DFT results

When SnO2 (P42/mnm) is measured, the volume is 11.91 Å³/atom (diffraction). fluorite-type tin(IV) oxide (space group #225) was studied in PET-OMAD-S (machine-learned potential), where its volume equals 11.0 Å³ per atom. Within GGA-PBEsol, Nd2O2Se (space group P-3m1) is found to have a theoretical band gap of 0.00 eV.